Calculations on RuCu₂Al₃ [P-3m1] with rev-vdW-DF2 yield a cell volume per atom of 13 Å³ per atom.

Calculations on MgRuCuSn [F-43m] with HSE03 yield a cell volume per atom of 16 Å³ per atom.

Calculations on ZrTaRu2 [P4/mmm] with DFT-HSE06 yield a cell volume per atom of 16 Å³ per atom.

With DFT (LDA), we obtain for half-Heusler TiIrAs [F-43m] a cell volume per atom of 17 Å³ per atom.

With r²SCAN+rVV10, we obtain for ZrPdCu₄ [F-43m] a cell volume per atom of 13 Å³ per atom.

With PET-OMat-S (machine-learned potential), we obtain for PbCdSn₂Sb₄ [I-4] a cell volume per atom of 39 Å³ per atom.

With HSE12s, we obtain for KAuSe [Cmcm] a cell volume per atom of 31 Å³ per atom. In the lab, it shows a volume of 29.27 Å³/atom (diffraction).

Calculations on AlOCl [Pmmn] with PET-OMat-S+D3(BJ) (machine-learned potential) yield a cell volume per atom of 15 Å³ per atom. Experimentally, AlOCl (Pmmn) has a volume of 16.71 Å³/atom (diffraction).